DFT results

| Compound | Space group | Theory | Length of lattice vector a [Å] | Length of lattice vector b [Å] | Lattice constant c [Å] | Density [g/cc] | ⟨d_NN⟩ [Å] | Lattice angle β of the conventional cell [°] | measured |
|---|---|---|---|---|---|---|---|---|---|
| jadeite (NaAlSi2O6) | C2/c | DFT (r2SCAN) | 9.428 | 8.557 | 5.230 | 3.340 | 1.713 | 107.7 | a = 9.428, b = 8.565, c = 5.226 Å (single crystal, single-crystal X-ray diffraction, on the paper's own axes), density 3.347 g/cm³ (jadeite, X-ray density) |